Computed values

compound  space group  case  observed  theory  V/N [A^3/atom]
TiTaNi2Al4  Pmm2, #25  -2% uniaxial strain parallel to [001]  -  optPBE-vdW  14.6
Ti2Pt2Au2InAl  P-4m2  -  -  MACE-MPA-0 (machine-learned potential)  16.8
Sc2HfAlC  P4/mmm, #123  -  -  MACE-MPA-0 (machine-learned potential)  17.9
Mg2ZnSeTe2  I-4m2, #119  -  -  LDA  28.7
Cu2CdSnTeS3  Cm, #8  -  -  HISS  23.3
RuAsP  Pmn21, #31  (001) plane strained biaxially by +2%  -  r2SCAN  16.2
KNaPb2Br6  R3, #146  +0.8% uniaxial strain parallel to [1-100]  -  PET-OMat-S+D3(BJ) (machine-learned potential)  35.4
Y2CdCu  P4/mmm, #123  -  -  N12  23.2
MgBePb2P2As2  P1, #1  -  -  SG4  24.3
α-V2O5  -  (100) plane strained biaxially by +1.5%  unstrained V2O5 (Pmmn): volume = 12.65 Å³/atom (diffraction)  PBEsol  13.0
BaCaAg4S4  C2/m, #12  -  -  HSE06  22.7
CaPd2P4  I4/mmm  -  -  r2SCAN  18.9
ZnHg3S4  Amm2, #38  -  -  PBEsol  23.8
AgAlSe2  R-3m, #166  -  AgAlSe2 (I-42d): volume = 23.83 Å³/atom (diffraction)  PBEsol  22.8
K2NiF4-type Ba2SnO4  -  (001) plane strained biaxially by -1.6%  unstrained Ba2SnO4 (I4/mmm): volume = 16.17 Å³/atom (diffraction)  PBEsol  15.9
SnSi3O8  C2/m  -  -  optB88-vdW  9.0
rock-salt CdO  -  -1.6% uniaxial strain parallel to [001]  unstrained CdO (Fm-3m): volume = 12.94 Å³/atom (diffraction)  HSE06  13.0
Hf2GaC  P63/mmc, #194  -  -  PBEsol  15.9
CdHg2ZnTe4  Pm, #6  -  -  PET-OMAD-S+D3(BJ) (machine-learned potential)  31.5
4H-Ge  -  (11-20) plane strained biaxially by +2.4%  unstrained Ge (Fd-3m): volume = 22.63 Å³/atom (diffraction)  HSE12s  23.8
Al2PAs  P-4m2  at 2 GPa  -  LDA  20.9
Ag2BiAsO6  C2, #5  -  -  HSE06  13.9
Cu2CdSiS2Te2  Fmm2, #42  -  -  PBEsol  22.7
Ti2PdAl3  R-3m, #166  -  -  r2SCAN  15.8